formula; symmetry; system; measured; theory; remark; result
Mg3ZnO4; R-3m; -0.75% biaxial strain in the (10-10) plane; -; rigid-ion Morse (force field); -; cell volume per atom 9.3 Å³ per atom
copper gallium indium sulfide (Cu₂GaInS₄); I-4, tetragonal; -; -; MACE-MPA-0+D3(BJ) (machine-learned potential); -; ΔEf -0.60 eV atom⁻¹
indium gallium aluminum nitride (InGa₃Al₂N₆); P-4m2, tetragonal; under biaxial strain of +3% in the (001) plane, other dimensions fixed; -; HSE06@PBE; -; calculated Eg 2.17 eV
rubidium neodymium telluride (RbNdTe₂); R-3m, rhombohedral; -; -; DFT (PBEsol); -; net magnetic moment μ 0.75 μ_B/atom
B1 SiC; -; -; -; DFT (PBEsol); -; "DOS within ~0.2 eV of EF 0.151 states/eV per atom; average vF 4.865 10⁵ m/s; energy relative to the Pmma phase 210.6 meV per atom"
ScMo2Cr; P2/m; +2% biaxial strain in the (100) plane; -; DFT (r2SCAN); -; calculated Eg 0.00 eV
trigonal Se; P3121; +1% biaxial strain in the (0001) plane; unstrained Se (P3221): highest zone-centre phonon = 237 cm⁻¹ (Raman-active A1 mode); rVV10; without LO-TO splitting; highest Γ-point phonon frequency 195 1/cm
TaSiGeC; R3m, rhombohedral; -; -; WC; -; "total DOS at the Fermi energy 0.440 states/eV per atom; average vF 5.660 10⁵ m/s"